Task: estimate the DFT (PBE) result for orthorhombic CoFeB2 (#31) (-1% biaxial strain in the (010) plane).
Answer: calculated E_g 0.00 eV

Task: estimate the WC result for cubic FeMn (#221) (+3% uniaxial strain along [111]).
Answer: magnetization M 1.52 μ_B/atom

Task: estimate the DFT (PBEsol) result for tetragonal Au2CaSi2 (#139) (at 6 GPa).
Answer: electronic density of states near the Fermi level (within about 0.2 eV) 0.256 states/eV per atom

Task: estimate the HSE06@PBE result for tetragonal Y3Si6N11 (#100).
Answer: calculated E_g 4.46 eV

Task: estimate the DFT (PBEsol) result for rhombohedral TlSbO3 (#148).
Answer: volume per atom 17.8 A^3/atom
When TlSbO3 (P6322) is measured, the volume is 17.40 Å³/atom (diffraction).

Q: What does vdW-DF-cx give for SnO (Cmce) (started as Cmc21) (remark: doubtful: it includes the strain energy of another functional's geometry)?
A: The relative energy E_rel (reference: Cmce structure) is -0.020 meV atom⁻¹.

Task: estimate the DFT (PBE) result for cubic Ir2ZrLi (#225) (at 2 GPa).
Answer: electronic density of states near the Fermi level (within about 0.2 eV) 0.480 states/eV per atom and ⟨v_F⟩ 6.856 10⁵ m/s

Task: estimate the HSE06 hybrid DFT result for a sheet of Hf3S2Te3Se (remark: doubtful: the step to a band edge, which was taken from another method's bands, may not hold here).
Answer: IP 5.17 eV

Task: estimate the PBE+D3(BJ) result for Se (P3121) (+1% uniaxial strain along [0001]).
Answer: a 4.042 Å, unit-cell edge length c 5.182 Å, ρ_calc 5.365 g/cm3, mean nearest-neighbour distance 2.446 Å, shortest Se–X distance (X in the first shell) 2.446 Å and distance from selenium to the furthest atom in its first coordination sphere 2.446 Å
Experimentally, unstrained Se (hexagonal, P3121) has a density of 4.8 g/cm³ (300 K). Experimentally, unstrained Se (γ, P3121) has a = 4.36, c = 4.96 Å.

Q: What does DFT (PBE) give for hexagonal ordered Ti2In0.5Al0.5C (#187) (-3% biaxial strain in the (0001) plane)?
A: The electronic density of states near the Fermi level (within about 0.2 eV) is 0.365 states/eV per atom, the strain-induced change in total energy is 30.08 meV atom⁻¹ and the average in-plane normal stress (+ tensile, − compressive) is -11.29 GPa.

Q: What does DFT (PBEsol) give for orthorhombic WTiSi4 (#38) (-3.6% uniaxial strain along [001])?
A: The calculated E_g is 0.00 eV.

Q: What does DFT (PBE) give for orthorhombic Ni3Pt3CoFe (#25)?
A: The heat of formation is -0.12 eV per atom.

Task: estimate the DFT (PBEsol) result for cubic NbZrPb2O6 (#225).
Answer: electronic density of states near the Fermi level (within about 0.2 eV) 0.387 states/eV per atom

Q: What does DFT (PBEsol) give for AsNbS4 (I-4)?
A: The CBM effective mass is 0.77 m_e.

Q: What does SevenNet-0+D3(BJ) (machine-learned potential) give for Bi4O4Cl3Br (Amm2)?
A: The volume per atom is 19.1 A^3/atom.

Q: What does PW91 give for monoclinic ordered Sn0.25Ge0.75C (#12) (remark: doubtful: it includes the strain energy of another functional's geometry)?
A: The energy relative to the ordered Pm structure is -9.537 meV atom⁻¹.